With PET-OMat-S (machine-learned potential), we obtain for GaLaInCa (F-43m) a volume of 28.2 Å^3/atom. With DFT-PBEsol, we obtain for MgCa$_3$Te$_4$ (P-43m) a Hill-averaged shear modulus G$_H$ of 3.91 GPa, an E$_{Hill}$ of 11.22 GPa, a maximum zone-centre vibrational frequency of the computational cell of 229.5 cm^-1, an alloy formation enthalpy from the F-43m parent compounds MgTe and CaTe of 16.58 meV/atom, a Hill-averaged Poisson ratio of 0.435 and a polycrystalline longitudinal elastic wave velocity v$_l$ of 3.186 km/s. Calculations on MgCo3Al2 (P4/mmm) with PET-OMat-S (machine-learned potential) yield a Hill-averaged shear modulus G$_H$ of 94.97 GPa, an E$_{Hill}$ of 232.1 GPa, an elastic stiffness constant C$_{11}$ of 243.3 GPa, an elastic stiffness constant C$_{12}$ of 94.14 GPa, an elastic stiffness constant C$_{13}$ of 88.76 GPa and an elastic stiffness constant C$_{33}$ of 222.1 GPa. With DFT (LDA), we obtain for Ga$_2$MoTi$_3$ (P4/mmm) (remark: doubtful: it includes the strain energy of another functional's geometry) a formation energy per atom of -0.45 eV atom⁻¹. Calculations on tetragonal YC$_2$ (I4/mmm) (-1% biaxial strain in the (001) plane) with DFT-r2SCAN yield an electronic DOS in a window of about ±0.2 eV centered on the Fermi energy of 0.245 states/eV per atom, an average band velocity magnitude at E$_F$ of 9.577 10⁵ m/s, a strain energy E$_s$ of 2.373 meV/atom and a mean in-plane stress σ$_∥$ (positive = tensile) of -2.814 GPa. Calculations on FeMgF$_6$ (R-3) (+2.4% biaxial strain in the (0001) plane) with OFR2 yield a magnetic moment per atom of 0.50 μB per atom. Calculations on ZnAu$_2$Sr (R-3m) with optPBE-vdW yield a directionally averaged resistivity–mean free path product of 14.50 10⁻¹⁶ Ω m², a (ρλ)_ab of 11.37 10⁻¹⁶ Ω m², a ρλ along the c-axis of 32.24 10⁻¹⁶ Ω m², a Hill-averaged Poisson ratio of 0.326, a polycrystalline longitudinal elastic wave velocity v$_l$ of 2.947 km/s and a S-wave velocity of the polycrystalline material of 1.496 km/s. With DFT-PBEsol, we obtain for CuBaGe$_3$ (I4mm) (on the lattice of BaAuGe3) (remark: without LO-TO splitting) a maximum zone-center phonon frequency (no LO-TO splitting) of 185 cm^-1. With DFT-PBEsol, we obtain for Pt$_3$ZnTi$_8$ (C2/m) a formation energy per atom of -0.58 eV atom⁻¹. With DFT-r2SCAN, we obtain for Nb$_4$SiC$_2$Sb (P-6m2) an electronic DOS in a window of about ±0.2 eV centered on the Fermi energy of 0.480 states/eV per atom. With DFT-r2SCAN, we obtain for K$_2$C$_4$N$_4$IBr (C2/m) a volume of 24.5 Å^3/atom. With rMS-RPBEl, we obtain for Ta2NbSi2 (P4/mbm) a volume of 15.7 Å^3/atom. With DFT-r2SCAN, we obtain for HfLaNaO$_4$ (P4/nmm) a ρ of 6.459 g/cm^3, an average nearest-neighbor distance of 2.107 Å, a cell length a of 3.900 Å, a c-axis length of 13.67 Å and a ⟨d$_{NN}$⟩ (Hf site, 5-fold coordination) of 2.011 Å. Calculations on Zn$_3$HgBeS$_3$Te$_2$ (Cm) with vdW-DF-cx (remark: doubtful: it includes the strain energy of another functional's geometry) yield a formation energy per atom of -0.53 eV atom⁻¹. With DFT (LDA), we obtain for Ga$_2$PdPtSr (I-4m2) a formation energy per atom of -0.79 eV atom⁻¹. Experiment gives SnO2 (P42/mnm) a volume of 11.91 Å³/atom (diffraction). Calculations on SnO$_2$ (Pnma) with DFT-HSE06 yield a volume of 11.6 Å^3/atom. Calculations on Na₂YScSeS₃ (Pm, No. 6) with DFT-HSE06 yield a polycrystalline longitudinal elastic wave velocity v$_l$ of 5.261 km/s, a S-wave velocity of the polycrystalline material of 3.116 km/s and an elastic Debye temperature θ$_D$ of 365.9 K. With PET-OMat-S (machine-learned potential), we obtain for Mg6AuZn (I4/mmm) an elastic stiffness constant C$_{44}$ of 35.69 GPa, a Hill-averaged Poisson ratio of 0.294, a polycrystalline longitudinal elastic wave velocity v$_l$ of 4.111 km/s, a S-wave velocity of the polycrystalline material of 2.222 km/s and an elastic Debye temperature θ$_D$ of 270.3 K. Calculations on Sc4GaN5 (I4/m) with r²SCAN+rVV10 (remark: doubtful) yield an average electron effective mass of 0.36 mₑ. With rVV10, we obtain for WOBr$_2$I$_2$ (C2/m) (remark: without LO-TO splitting) a maximum zone-center phonon frequency (no LO-TO splitting) of 489 cm^-1. Calculations on Mg2ZnAsClI2 (Pm) with DFT-PBEsol yield a relative permittivity ε$_r$ (electronic contribution, averaged over directions) of 4.814 and a polarization-averaged long-wavelength refractive index of 2.194. Calculations on TiNbPd4 (Cmmm) with DFT-HSE06 yield a volume of 15.5 Å^3/atom. With DFT-r2SCAN, we obtain for HfMoTiN3 (P-3m1) an electronic DOS in a window of about ±0.4 eV centered on the Fermi energy of 0.481 states/eV per atom. With DFT-PBEsol, we obtain for CuMo$_7$ (P4/mmm) (on the lattice of Mo7Ag) an electronic DOS in a window of about ±0.2 eV centered on the Fermi energy of 0.900 states/eV per atom. With WC, we obtain for NbLu$_2$LiO$_6$ (R3) a calculated VBM–CBM gap of 3.80 eV. With DFT-r2SCAN, we obtain for Pt$_3$Ag (Pmmm) a λ of 0.436 and a 300 K electron mean free path of 6.271 nm. Calculations on WTiC (P31m) with PET-OMAD-S (machine-learned potential) yield a minimum optical phonon frequency ω$_{min}$ at the Γ point (imaginary modes negative) of 126.2 cm^-1. Calculations on RuHfY$_4$ (P4/mmm) with DFT (LDA) yield a volume of 24.8 Å^3/atom. With DFT-HSE06, we obtain for Mg$_2$SrH$_6$ (P4/mmm) (at 8 GPa) a calculated minimum vertical band gap of 3.692 eV. Calculations on CsHS (P21/m) with WC yield a volume of 29.3 Å^3/atom. Calculations on Mn$_2$SrSb$_2$ (P-3m1) (-1% biaxial strain in the (0001) plane) with DFT-PBEsol (remark: not the ground state) yield an electronic DOS in a window of about ±0.2 eV centered on the Fermi energy of 1.182 states/eV per atom, a spin polarisation of the electronic states near the Fermi level of -50.38 %, a maximum local spin moment of 3.191 μB, a strain energy E$_s$ of 1.172 meV/atom and a mean in-plane stress σ$_∥$ (positive = tensile) of -0.750 GPa. Calculations on Ru$_2$LaSiGeN (I4mm) with DFT-PBEsol yield a volume of 16.4 Å^3/atom.